DFT results

At the MACE-MPA-0 (machine-learned potential) level, O<sub>3</sub>ReSr in P6<sub>3</sub>mc (remark: doubtful: it relaxed to a cell whose proportions differ from the given one's by over 8%) shows an elastic constant C<sub>11</sub> of 29.22 GPa, an elastic constant C<sub>12</sub> of 145.7 GPa, an elastic constant C<sub>13</sub> of 31.42 GPa, an elastic constant C<sub>33</sub> of 213.2 GPa and an elastic constant C<sub>44</sub> of -3.16 GPa.
At the CHGNet 0.3.0 (machine-learned potential) level, diamond-cubic Ge in Fd-3m (at 3 GPa) shows an elastic constant C<sub>11</sub> of 75.78 GPa, an elastic constant C<sub>12</sub> of 71.90 GPa and an elastic constant C<sub>44</sub> of 0.20 GPa. When Ge (Fd-3m) is measured, the C44 is 67.1 GPa (at room temperature, by ultrasonic waves, on a single crystal). When Ge (Fd-3m) at ambient pressure is measured, the C11 is 128.4 GPa (single crystal). When Ge (diamond, Fd-3m) at ambient pressure is measured, the C12 is 48.3 GPa (300 K).
At the MACE-MPA-0 (machine-learned potential) level, HfO<sub>8</sub>SiZr<sub>2</sub> in I-4 (remark: doubtful: the cell is unstable against strain in DFT) shows an elastic constant C<sub>11</sub> of 318.2 GPa, an elastic constant C<sub>12</sub> of 224.2 GPa, an elastic constant C<sub>13</sub> of 125.2 GPa, an elastic constant C<sub>33</sub> of 302.7 GPa and an elastic constant C<sub>44</sub> of -1.45 GPa.
At the PBE level, HfSiC2 in P3m1 (remark: doubtful: the cell is unstable against strain in DFT) shows an elastic constant C<sub>11</sub> of 284.9 GPa, an elastic constant C<sub>12</sub> of 95.51 GPa, an elastic constant C<sub>13</sub> of 94.21 GPa, an elastic constant C<sub>33</sub> of 355.7 GPa and an elastic constant C<sub>44</sub> of -5.42 GPa.
According to PBEsol, β-titanium (remark: doubtful: the cell is unstable against strain in DFT) has an elastic constant C<sub>11</sub> of 102.2 GPa, an elastic constant C<sub>12</sub> of 119.9 GPa and an elastic constant C<sub>44</sub> of 39.51 GPa.
At the MACE-MPA-0 (machine-learned potential) level, HfTiNb2O8 in I-42m shows an elastic constant C<sub>11</sub> of 362.6 GPa, an elastic constant C<sub>12</sub> of 157.8 GPa, an elastic constant C<sub>13</sub> of 118.7 GPa, an elastic constant C<sub>33</sub> of 271.2 GPa and an elastic constant C<sub>44</sub> of -80.48 GPa.
At the PET-OMat-S (machine-learned potential) level, Pt<sub>3</sub>Sn<sub>2</sub>Zn<sub>3</sub> in P-6m2 shows an elastic constant C<sub>11</sub> of 75.31 GPa, an elastic constant C<sub>12</sub> of 102.4 GPa, an elastic constant C<sub>13</sub> of 105.0 GPa, an elastic constant C<sub>33</sub> of 201.1 GPa and an elastic constant C<sub>44</sub> of 43.85 GPa.
According to PET-MAD-S 1.6 (machine-learned potential), Li<sub>2</sub>NbS<sub>6</sub>Ta in R3 (remark: doubtful: the cell is unstable against strain in DFT) has an elastic constant C<sub>11</sub> of 88.58 GPa, an elastic constant C<sub>12</sub> of 27.59 GPa, an elastic constant C<sub>13</sub> of 31.66 GPa, an elastic constant C<sub>33</sub> of 97.86 GPa and an elastic constant C<sub>44</sub> of -3.85 GPa.
At the PET-OMat-S (machine-learned potential) level, K2PbZnAs2 in P-6m2 (remark: doubtful: the cell is unstable against strain in DFT) shows an elastic constant C<sub>11</sub> of 44.72 GPa, an elastic constant C<sub>12</sub> of 47.94 GPa, an elastic constant C<sub>13</sub> of 7.58 GPa, an elastic constant C<sub>33</sub> of 23.29 GPa and an elastic constant C<sub>44</sub> of 6.95 GPa.
At the PBEsol level, tin(II) oxide in R-3m (at the lattice parameters of NiO) shows an elastic constant C<sub>11</sub> of 824.6 GPa, an elastic constant C<sub>12</sub> of 812.2 GPa, an elastic constant C<sub>13</sub> of 1028 GPa, an elastic constant C<sub>33</sub> of 590.1 GPa and an elastic constant C<sub>44</sub> of 240.8 GPa.
According to LDA, copper in I4/mmm (remark: doubtful: the cell is unstable against strain in DFT) has an elastic constant C<sub>11</sub> of 165.2 GPa, an elastic constant C<sub>12</sub> of 199.8 GPa, an elastic constant C<sub>13</sub> of 175.6 GPa, an elastic constant C<sub>33</sub> of 214.4 GPa and an elastic constant C<sub>44</sub> of 109.2 GPa.
At the EAM (force field) level, fluorite-type Al<sub>2</sub>Cu in Fm-3m shows an elastic constant C<sub>11</sub> of 121.6 GPa, an elastic constant C<sub>12</sub> of 83.69 GPa and an elastic constant C<sub>44</sub> of -6.83 GPa.
According to PBE, Ag<sub>2</sub>SnZn in Fm-3m (remark: doubtful: the cell is unstable against strain in DFT) has an elastic constant C<sub>11</sub> of 55.63 GPa, an elastic constant C<sub>12</sub> of 70.78 GPa and an elastic constant C<sub>44</sub> of -13.97 GPa.
At the PET-MAD-S 1.6 (machine-learned potential) level, AgCuPdGe in F-43m shows an elastic constant C<sub>11</sub> of 114.7 GPa, an elastic constant C<sub>12</sub> of 121.4 GPa and an elastic constant C<sub>44</sub> of 52.81 GPa.
At the GFN1-xTB (tight binding) level, platinum shows an elastic constant C<sub>11</sub> of 196.6 GPa, an elastic constant C<sub>12</sub> of 192.9 GPa and an elastic constant C<sub>44</sub> of -29.87 GPa. In the lab, it shows a C11 of 346.7 GPa (cubic, single crystal), a C12 of 254 GPa (fcc) and a C44 of 77 GPa (fcc).
According to SevenNet-l3i5 (machine-learned potential), SrAl2TiO6 in P4/mmm has an elastic constant C<sub>11</sub> of 314.2 GPa, an elastic constant C<sub>12</sub> of 182.2 GPa, an elastic constant C<sub>13</sub> of 120.3 GPa, an elastic constant C<sub>33</sub> of 366.3 GPa and an elastic constant C<sub>44</sub> of -267.3 GPa.
At the PBEsol level, AsAu<sub>4</sub>F in P-43m (remark: doubtful: the cell is unstable against strain in DFT) shows an elastic constant C<sub>11</sub> of 57.68 GPa, an elastic constant C<sub>12</sub> of 64.97 GPa and an elastic constant C<sub>44</sub> of -11.69 GPa.
According to PET-OMat-S (machine-learned potential), δ-hafnium(II) hydride (remark: doubtful: the cell is unstable against strain in DFT) has an elastic constant C<sub>11</sub> of 77.65 GPa, an elastic constant C<sub>12</sub> of 158.3 GPa and an elastic constant C<sub>44</sub> of -18.10 GPa.
According to MACE-MPA-0 (machine-learned potential), GeIr<sub>4</sub>Si in P-6m2 has an elastic constant C<sub>11</sub> of 351.9 GPa, an elastic constant C<sub>12</sub> of 447.8 GPa, an elastic constant C<sub>13</sub> of 235.7 GPa, an elastic constant C<sub>33</sub> of 391.6 GPa and an elastic constant C<sub>44</sub> of 54.33 GPa.
According to PET-OMat-S (machine-learned potential), cobalt monogermanide in Pm-3m (at the lattice parameters of RuGe) has an elastic constant C<sub>11</sub> of 143.4 GPa, an elastic constant C<sub>12</sub> of 77.34 GPa and an elastic constant C<sub>44</sub> of -0.66 GPa.
According to PBE+D3(BJ), ZnSnO2 in P4mm (remark: doubtful: the cell is unstable against strain in DFT) has an elastic constant C<sub>11</sub> of 90.61 GPa, an elastic constant C<sub>12</sub> of 83.86 GPa, an elastic constant C<sub>13</sub> of 9.66 GPa, an elastic constant C<sub>33</sub> of 20.52 GPa and an elastic constant C<sub>44</sub> of -5.17 GPa.
At the optB88-vdW level, LiAg3Cl4 in P-43m shows an elastic constant C<sub>11</sub> of 32.01 GPa, an elastic constant C<sub>12</sub> of 31.68 GPa and an elastic constant C<sub>44</sub> of -2.70 GPa.
At the SevenNet-0 (machine-learned potential) level, Al<sub>4</sub>BN<sub>6</sub>Sc in P3m1 shows an elastic constant C<sub>11</sub> of 209.8 GPa, an elastic constant C<sub>12</sub> of 230.9 GPa, an elastic constant C<sub>13</sub> of 132.6 GPa, an elastic constant C<sub>33</sub> of 378.6 GPa and an elastic constant C<sub>44</sub> of 53.13 GPa.
At the MACE-MPA-0 (machine-learned potential) level, CuGa<sub>2</sub>In in P4/mmm (remark: doubtful: it relaxed to a cell whose proportions differ from the given one's by over 8%) shows an elastic constant C<sub>11</sub> of 67.36 GPa, an elastic constant C<sub>12</sub> of 56.83 GPa, an elastic constant C<sub>13</sub> of 48.24 GPa, an elastic constant C<sub>33</sub> of 49.48 GPa and an elastic constant C<sub>44</sub> of -4.60 GPa.